DFT results

WC gives alpha-Ta5Si3 (space group I4/mcm) (+2.4% biaxial strain in the (001) plane) a density of states within about 0.4 eV of the Fermi level of 0.378 states/eV per atom. PET-OMat-S (machine-learned potential) gives h-BN-type magnesia (-1.6% biaxial strain parallel to (11-20)) (remark: without LO-TO splitting) a top optical phonon of 553 cm⁻¹. In experiments on unstrained MgO (rocksalt, Fm-3m), the highest zone-centre phonon is 396 cm⁻¹ (single crystal, 300 K, infrared spectroscopic ellipsometry). vdW-DF-cx predicts that chromium sulfur bromide (CrSBr) (space group Pmmn) has a volume of 21.4 Å³ per atom. PBE predicts that WNbO4 (space group Pmn21) (+3.6% biaxial strain parallel to (001)) has a density of states within about 0.4 eV of the Fermi level of 0.483 states/eV per atom, an energy relative to the unstrained cell of 26.41 meV/atom and a mean in-plane stress, positive in tension of 9.958 GPa. PBE predicts that CuIr (space group R-3m) has an energy of formation of 0.11 eV per atom. GLLB-SC predicts that TiHfSi2O8 (space group Pmmm) (biaxially strained by -4.5% in the (010) plane, cell otherwise fixed) has a hole mass (harmonic mean over directions) of 2.405 m_e. PBEsol+U predicts that cubic perovskite BTO (P = 4 GPa, initial space group I4/mcm) (remark: doubtful: it includes the strain energy of another functional's geometry) has an enthalpy relative to the Pm-3m structure of -0.17 meV/atom. PBEsol predicts that AlIn3N2As2 (space group Pm) (-2.25% uniaxial strain along [100]) has a volume of 18.8 Å³ per atom.